Task: estimate the PBE+D3 result for C15 LuRh2.
Answer: net magnetization 0.0 μB per atom

Task: estimate the AM05 result for face-centered cubic Ir.
Answer: average volume per atom 14 A^3/atom
Experiment gives Ir (Fm-3m) a volume of 14.15 Å³/atom (diffraction).

Task: estimate the r2SCANh result for bixbyite In2O3 (No. 206).
Answer: calculated minimum vertical gap between the valence and conduction bands 2.50 eV
In experiments on In2O3 (Ia-3), the optical gap is 3.7 eV.

Q: What does r2SCAN+D3 give for B1 TaC?
A: The average volume per atom is 11 A^3/atom.
As measured, it has a volume of 11.04 Å³/atom (diffraction).

Task: estimate the rev-vdW-DF2 result for ZrS3 (No. 11).
Answer: a 5.133 angstrom, length of lattice vector b 3.626 angstrom, c-axis length 8.993 angstrom and angle β between lattice vectors a and c 97.14 °
Measurements on it find a = 5.12, b = 3.62, c = 8.98 Å (powder X-ray diffraction, on the paper's own axes).

Task: estimate the vdW-DF-cx result for rock-salt TiN.
Answer: B_0 299 GPa
In experiments on it, the bulk modulus is 270 GPa (polycrystal, 298 K).

Q: What does revPBE+D3 give for cubic Laves phase HfCo2?
A: The E_f is -0.4 eV per atom.
In the lab, it shows a formation enthalpy of -118.2 kJ/mol, or -0.4084 eV/atom (298 K, direct synthesis calorimetry).

Q: What does PBE0 give for NdPO4 (No. 14)?
A: The static ε_r is 11.
Experiment gives NdPO4 (P21/c) a static permittivity of 10.3 (ceramic, microwave frequency).

Q: What does HSEsol give for BaSO4 (Pnma)?
A: The ε_∞ is 2.71.

Q: What does B3LYP give for paraelectric SbSI (Pnma) (on the r2SCAN+rVV10 structure) (remark: it relaxed far from the starting structure)?
A: The calculated minimum vertical gap between the valence and conduction bands is 2.78 eV.
In the lab, it shows a smallest direct gap of 1.88 eV (paraelectric, along c, 298 K, E parallel to c, absorption edge).

Task: estimate the r2SCAN with spin-orbit coupling result for Na2SrGeS4 (No. 161) (geometry: r2SCAN).
Answer: calculated minimum vertical gap between the valence and conduction bands 3.18 eV
Measurements on it find a band gap of 3.8 eV (powder, optical absorption edge).

Task: estimate the an optimally tuned hybrid with spin-orbit coupling result for tetragonal CsPb2Br5 (I4/mcm) (on the r2SCAN+rVV10 structure).
Answer: calculated minimum vertical gap between the valence and conduction bands 4.36 eV